First-principles data

r2SCAN meta-GGA gives ZrNb3N4 [Pm-3m, no. 221] (on the lattice of ZrSc3N4) a near-Fermi-level density of states (DOS, window half-width ≈ 0.2 eV) of 0.501 states/eV per atom.

MS-PBEl gives MoRu [P-3m1, no. 164] a near-Fermi-level density of states (DOS, window half-width ≈ 0.2 eV) of 1.005 states/eV per atom.

Measurements on unstrained Nb3Ge (Pm-3n) find a band gap of 0 eV (a metal, no gap). HSE06 hybrid DFT gives A15 Nb3Ge [Pm-3n] (-1% biaxial strain in the (111) plane) a calculated band gap of 0.00 eV.

r2SCAN meta-GGA predicts that TaCu2 [Fd-3m, no. 227] (+0.8% biaxial strain in the (110) plane) has a cell volume per atom of 13.6 Å3/atom.

DFT-LDA gives C19Cr2Fe3O19Sb2 [P-1, no. 2] (-3% uniaxial strain along [010]) a calculated band gap of 1.65 eV.

r²SCAN+rVV10 predicts that Ru5Rh [C2/m, no. 12] has a near-Fermi-level density of states (DOS, window half-width ≈ 0.4 eV) of 0.856 states/eV per atom.

DFT-LDA predicts that CoNi2Zn [P4/mmm] has a cell volume per atom of 10.6 Å3/atom.

AM05 predicts that KMoBr6 [R-3m, no. 166] (remark: doubtful: it includes the strain energy of another functional's geometry) has a formation energy of -1.09 eV per atom.

r2SCAN meta-GGA predicts that Sr4TiCoO8 [Cmmm, no. 65] (at 8 GPa) (remark: doubtful: the cells may be in different spin or electronic states, so their differences needn't come from the stated change) has a crystallographic density Dx of 5.605 g/cm3, an average nearest-neighbor distance of 2.044 angstrom and a dilatation ΔV/V of -5.244 %.

r2SCAN meta-GGA predicts that Li3AsSSe3 [Cm] has a cell volume per atom of 22.9 Å3/atom.

OFR2 predicts that TiNb3CN3 [P3m1, no. 156] (+1.6% biaxial strain in the (0001) plane) has a cell volume per atom of 10.8 Å3/atom.

r²SCAN+SOC gives VS2 [P-6m2, no. 187] a magnetization M of 0.32 μB/atom.

r2SCAN meta-GGA predicts that RbTiBr3 [P63/mmc] (remark: doubtful: it relaxed to a cell whose proportions differ from the given one's by over 8%) has a formation energy of -1.74 eV per atom.

GLLB-SC gives Pb3CdSeTe3 [Cm, no. 8] (+2% biaxial strain in the (001) plane) a calculated minimum vertical band gap of 1.493 eV.

r2SCAN meta-GGA predicts that Rb2GeBr4 [I4/mmm, no. 139] (on the lattice of Cs2GeBr4) has a G_Hill of 7.38 GPa, a Young's modulus E in the Hill approximation of 18.17 GPa, a stiffness matrix element C11 of 34.79 GPa, a stiffness matrix element C12 of 3.20 GPa and a stiffness matrix element C13 of 3.74 GPa.

GGA-PBEsol predicts that KGaGeO4 [I-4, no. 82] (-2% uniaxial strain along [110]) has an E_strained − E_unstrained of 1.339 meV atom⁻¹ and an axial stress under uniaxial loading (tensile positive) of -1.204 GPa.

HSE06 hybrid DFT gives Pd2Co3Pt2Ni [I-4m2, no. 119] (+1.5% biaxial strain in the (100) plane, other dimensions held) a degree of spin polarisation around EF of -24.38 % and a largest local spin magnetic moment μ_spin of 2.562 Bohr magnetons.

r²SCAN+D3(BJ) gives HfVSn2S8 [P3m1] a near-Fermi-level density of states (DOS, window half-width ≈ 0.4 eV) of 0.236 states/eV per atom, a degree of spin polarisation around EF of 85.39 % and a largest local spin magnetic moment μ_spin of 1.338 Bohr magnetons.

PET-OMat-S (machine-learned potential) predicts that RhCu5 [R32] has a stiffness matrix element C44 of 40.23 GPa, a Hill-averaged Poisson ratio of 0.353, a longitudinal wave velocity of the polycrystalline aggregate of 4.872 km s⁻¹, a polycrystalline transverse sound velocity of 2.321 km s⁻¹ and a θD from the mean sound velocity of 336.4 K.

AM05 gives CuNiSn [P-62m] a near-Fermi-level density of states (DOS, window half-width ≈ 0.2 eV) of 0.460 states/eV per atom.

MS1 predicts that ordered AlGaS0.5Se2.5 [Cm, no. 8] (remark: doubtful) has a CBM effective mass of 0.49 m_e.

HSE06 hybrid DFT gives WFeRu6 [P4/mmm, no. 123] (+2.25% shear strain between [001] and [110]) (remark: not the ground state) a near-Fermi-level density of states (DOS, window half-width ≈ 0.4 eV) of 0.834 states/eV per atom and a largest local spin magnetic moment μ_spin of 3.418 Bohr magnetons.

rev-vdW-DF2 gives TiBr2Cl [Amm2] a cell volume per atom of 26.9 Å3/atom.

GGA-PBEsol predicts that SrNi2In2 [C2/m, no. 12] has a θD from the mean sound velocity of 246.9 K.

GGA-PBEsol predicts that MgZrPdIn [F-43m, no. 216] (remark: without LO-TO splitting) has a maximum zone-center phonon frequency (no LO-TO splitting) of 240 cm-1.

HSE06 hybrid DFT predicts that Cs2NaZnF6 [Fm-3m, no. 225] has a formation energy of -2.37 eV per atom.

PET-OMat-S (machine-learned potential) gives HgZnSeTe [R3m] (remark: without LO-TO splitting) a maximum zone-center phonon frequency (no LO-TO splitting) of 193 cm-1.

r²SCAN+D3(BJ) gives HfSn4Se10 [P-3m1, no. 164] (-0.75% biaxial strain in the (0001) plane) a cell volume per atom of 25.8 Å3/atom.

PBE0 predicts that ordered CsSrP0.5As0.5 [P4mm, no. 99] has a calculated minimum vertical band gap of 2.572 eV.

HSEsol predicts that WPt4Ag3 [I4/mmm, no. 139] has a calculated band gap of 0.00 eV.

TPSS gives Ca3TiAl2O9 [P-3m1, no. 164] (remark: doubtful: it includes the strain energy of another functional's geometry) a formation energy of -2.88 eV per atom.

B1WC predicts that TiMo2S8 [P-3m1, no. 164] (at 2 GPa) has a calculated minimum vertical band gap of 0.680 eV.